DFT results

compound	space group	system	functional	remark	result	measured
K1 La1 O6 Ru2	P4/mmm, No. 123	-	PBE	-	crystal density 6.376 g/cm^3; mean nearest-neighbor separation 2.118 Å; lattice constant a 4.002 Å; c 7.742 Å; average distance from the K site to its 12 nearest neighbors 2.907 Å	-
Cu1 F3 Sr1	P2/m, No. 10	-	PBE	-	crystal density 3.212 g/cm^3; mean nearest-neighbor separation 2.043 Å; lattice constant a 4.672 Å; b-axis length 3.987 Å; c 6.071 Å; interaxial angle β in the conventional cell 107.9 deg	-
Cl6 Cs1 Ge1 Na1	F4̄3m, No. 216	-	PBEsol	-	crystal density 2.755 g/cm^3; mean nearest-neighbor separation 2.507 Å; lattice constant a 10.21 Å; mean first-shell distance at the Cl site 2.307 Å	-
Hf1 Mo5 N6	C2/m, No. 12	-	PBEsol	-	crystal density 10.21 g/cm^3; mean nearest-neighbor separation 2.155 Å; lattice constant a 14.80 Å; b-axis length 2.877 Å; c 5.672 Å; interaxial angle β in the conventional cell 90.14 deg	-
Co2Ti2SiGe	P-6m2	-	PBEsol	-	crystal density 6.610 g/cm^3; mean nearest-neighbor separation 2.458 Å; lattice constant a 4.280 Å; c 4.978 Å; average distance from the Ti site to its 11 nearest neighbors 2.636 Å	-
Co3 Ni1 Si8	Pm3̄m, No. 221	-3% equibiaxial strain in (110)	PBE	-	crystal density 5.125 g/cm^3; mean nearest-neighbor separation 2.272 Å; shortest Co–neighbor distance in the first coordination shell 2.269 Å; longest Co bond length in the first coordination shell 2.315 Å; relative change in the (110) interplanar spacing 2.344 %	-
Fe1 Ga2 Mn1	P4/mmm, No. 123	-	PBEsol	-	crystal density 8.309 g/cm^3; mean nearest-neighbor separation 2.581 Å; lattice constant a 2.651 Å; c 7.119 Å; average distance from the Fe site to its 8 nearest neighbors 2.578 Å	-
Cr1 O2 W1	P6̄, No. 174	-	PBE	-	crystal density 10.06 g/cm^3; mean nearest-neighbor separation 2.041 Å; lattice constant a 4.851 Å; c 6.511 Å; mean first-shell distance at the Cr site 2.100 Å	-
Bi1 Cl12 Cs4 Sb1	P3̄m1, No. 164	-	PBE	-	crystal density 3.117 g/cm^3; mean nearest-neighbor separation 2.777 Å; lattice constant a 7.690 Å; c 13.40 Å; average distance from the Sb site to its 6 nearest neighbors 2.417 Å	-
Al1 Mo6 Pt1	Pm3̄, No. 200	-2% uniaxial strain parallel to [001]	PBEsol	-	crystal density 11.09 g/cm^3; mean nearest-neighbor separation 2.497 Å; shortest Mo–neighbor distance in the first coordination shell 2.378 Å; longest Mo bond length in the first coordination shell 3.030 Å; mean lateral strain ε_lat 0.454 %	-
CoRuGeSi	Pm	-	PBE	-	crystal density 7.993 g/cm^3; mean nearest-neighbor separation 2.391 Å; lattice constant a 5.676 Å; b-axis length 3.033 Å; c 6.292 Å; interaxial angle β in the conventional cell 90.79 deg	-
ordered Ta₀.₇₅Nb₀.₂₅C	P2/c, No. 13	-	PBEsol	-	crystal density 12.95 g/cm^3; mean nearest-neighbor separation 2.211 Å; lattice constant a 5.446 Å; b-axis length 6.275 Å; c 5.445 Å; interaxial angle β in the conventional cell 109.6 deg	-
Cd1 S1 Se1 Sn1	Pmm2, No. 25	-	PBE	-	crystal density 5.639 g/cm^3; mean nearest-neighbor separation 2.743 Å; lattice constant a 4.194 Å; b-axis length 5.643 Å; c 4.257 Å; average distance from the Cd site to its 6 nearest neighbors 2.970 Å	-
ScLuO3	P3m1	-	PBE	-	crystal density 7.404 g/cm^3; mean nearest-neighbor separation 2.159 Å; lattice constant a 3.484 Å; c 5.715 Å; average distance from the Sc site to its 7 nearest neighbors 2.270 Å	-
B2 In1 P3	Imm2, No. 44	-	PBEsol	-	crystal density 4.202 g/cm^3; mean nearest-neighbor separation 2.066 Å; lattice constant a 3.409 Å; b-axis length 10.45 Å; c 5.086 Å; average distance from the B site to its 4 nearest neighbors 2.012 Å	-
Ga2 Na2 Se3 Te1	P3m1, No. 156	-	PBE+D3(BJ)	-	crystal density 4.633 g/cm^3; mean nearest-neighbor separation 2.615 Å; lattice constant a 3.966 Å; c 14.47 Å; average distance from the Na site to its 4 nearest neighbors 2.945 Å	-
ordered NiGe₀.₅Si₀.₅	Pmn2₁, No. 31	-	PBEsol	-	crystal density 7.264 g/cm^3; mean nearest-neighbor separation 2.296 Å; lattice constant a 3.353 Å; b-axis length 5.279 Å; c 5.634 Å; average distance from the Ni site to its 10 nearest neighbors 2.508 Å	-
P1 Y1	Fm3̄m, No. 225	-	PBEsol	-	crystal density 4.529 g/cm^3; mean nearest-neighbor separation 2.801 Å; lattice constant a 5.602 Å; average distance from the P site to its 6 nearest neighbors 2.801 Å	density 4.388 g/cm³ (X-ray), a = 5.662 Å (diffraction)
In1 N3 P2	P6/mmm, No. 191	-	rev-vdW-DF2	-	crystal density 4.607 g/cm^3; mean nearest-neighbor separation 1.809 Å; lattice constant a 5.585 Å; c 2.919 Å; average distance from the P site to its 3 nearest neighbors 1.612 Å	-
Fe1 Si2	P6/mmm, No. 191	-	PBE	doubtful	crystal density 5.076 g/cm^3; mean nearest-neighbor separation 2.417 Å; lattice constant a 4.087 Å; c 2.533 Å; minimum distance from Fe to any other atom 2.533 Å	Fe1 Si2 (β, Cmce): density 4.94 g/cm³ (X-ray)
ordered Ga₀.₅Al₀.₅Sb	P4̄m2, No. 115	-	LDA	-	crystal density 4.986 g/cm^3; mean nearest-neighbor separation 2.636 Å; lattice constant a 4.312 Å; c 6.093 Å; average distance from the Sb site to its 4 nearest neighbors 2.640 Å	-
Ba2 Ge3 O12 Zr2	R3̄, No. 148	-	PBEsol	-	crystal density 6.258 g/cm^3; mean nearest-neighbor separation 1.972 Å; lattice constant a 5.339 Å; c 27.96 Å; mean first-shell distance at the Ge site 1.882 Å	-
Ta2VSi6	C222	-	PBEsol	-	crystal density 7.790 g/cm^3; mean nearest-neighbor separation 2.515 Å; lattice constant a 4.671 Å; b-axis length 8.190 Å; c 6.479 Å; average distance from the V site to its 10 nearest neighbors 2.632 Å	-
C2 Cu3 Ru3 Sc2	Pmmm, No. 47	-	PBE	-	crystal density 7.642 g/cm^3; mean nearest-neighbor separation 2.161 Å; lattice constant a 4.075 Å; b-axis length 4.094 Å; c 7.915 Å	-